{"formula": "lutetium pyrosilicate", "sg": "C2/m", "case": "at 3 GPa", "experiment": "Lu2Si2O7 (C2/m) at ambient pressure: volume = 12.51 Å³/atom (293 K, diffraction)", "xc": "r2SCAN", "atomic volume [Å^3/atom]": 12.3}
{"formula": "wolframite-type gallium tantalate", "xc": "HSE06", "atomic volume [Å^3/atom]": 10.6}
{"formula": "orthorhombic cesium lead bromide", "sg": "Pnma", "experiment": "volume = 39.83 Å³/atom (diffraction)", "xc": "LDA", "atomic volume [Å^3/atom]": 34.2}
{"formula": "TiVO4", "sg": "Pmc21", "xc": "HSEsol", "atomic volume [Å^3/atom]": 10.7}
{"formula": "indium monoselenide", "sg": "I4/mmm", "xc": "LDA", "atomic volume [Å^3/atom]": 23.5}
{"formula": "Zr₄TaN₄", "sg": "I4/m", "xc": "r2SCAN", "atomic volume [Å^3/atom]": 13.0}
{"formula": "GeTe₃", "sg": "P2₁/m", "xc": "rev-vdW-DF2", "atomic volume [Å^3/atom]": 29.4}
{"formula": "ordered W₀.₇₅Mo₀.₂₅S₂", "sg": "Imm2", "xc": "rev-vdW-DF2", "atomic volume [Å^3/atom]": 18.0}
{"formula": "Zr6PdSe2", "sg": "P-62m", "case": "at 10 GPa", "xc": "r2SCAN+SOC", "atomic volume [Å^3/atom]": 18.8}
{"formula": "Co3PtNi4", "sg": "Cm", "xc": "PBEsol", "atomic volume [Å^3/atom]": 11.1}
{"formula": "Co₆IrGe₄", "sg": "P3m1", "xc": "HSE06", "remark": "doubtful", "atomic volume [Å^3/atom]": 13.4}
{"formula": "zircon-type lanthanum vanadate", "experiment": "LaVO4 (P21/c): volume = 13.91 Å³/atom (diffraction)", "xc": "CHGNet 0.3.0 (machine-learned potential)", "atomic volume [Å^3/atom]": 15.6}
{"formula": "C₁₀H₄Br₂N₄S₄", "sg": "P2₁/c", "case": "at 3 GPa", "experiment": "C10H4Br2N4S4 (P21/c) at ambient pressure: volume = 15.41 Å³/atom (296 K, diffraction)", "xc": "LDA", "atomic volume [Å^3/atom]": 12.3}
{"formula": "barium magnesium fluoride", "sg": "Cmcm", "case": "+2% uniaxial strain along [010]", "experiment": "unstrained BaMgF4 (Cmc21): volume = 14.50 Å³/atom (200 K, diffraction)", "xc": "HSE06", "atomic volume [Å^3/atom]": 14.7}
{"formula": "C₂₀H₈S₂", "sg": "P2₁/c", "case": "at 6 GPa", "experiment": "C20H8S2 (P21/c) at ambient pressure: volume = 10.75 Å³/atom (173 K, diffraction)", "xc": "rVV10", "atomic volume [Å^3/atom]": 8.7}
{"formula": "Zr₂MnIr₂CuAl₂", "sg": "Fmm2", "case": "+2.25% biaxial strain in the (100) plane", "xc": "MACE-MPA-0 (machine-learned potential)", "atomic volume [Å^3/atom]": 15.9}
{"formula": "La₂RhPt₃Pb₄", "sg": "P4̄m2", "xc": "PET-OMAD-S (machine-learned potential)", "atomic volume [Å^3/atom]": 23.6}
{"formula": "Zr3Ti3Sn2Ge", "sg": "P-62m", "xc": "HSE06", "atomic volume [Å^3/atom]": 19.8}
{"formula": "Sc₂S₂Te", "sg": "Immm", "case": "+3% biaxial strain in the (001) plane", "xc": "r2SCAN", "atomic volume [Å^3/atom]": 26.2}
{"formula": "CdHgZn₂S₃Se", "sg": "Cm", "xc": "PBEsol", "atomic volume [Å^3/atom]": 22.8}
{"formula": "LiAgSn2Te2F2", "sg": "P-4m2", "xc": "HSE06", "atomic volume [Å^3/atom]": 21.6}
{"formula": "Sr₂Co₂GeSi", "sg": "P4mm", "xc": "r2SCAN", "atomic volume [Å^3/atom]": 23.4}
{"formula": "PtNi₈", "sg": "I4/mmm", "case": "spins ferromagnetic", "xc": "r2SCAN", "atomic volume [Å^3/atom]": 11.1}
{"formula": "MgIrAgIn", "sg": "P-42m", "xc": "r2SCAN", "atomic volume [Å^3/atom]": 17.1}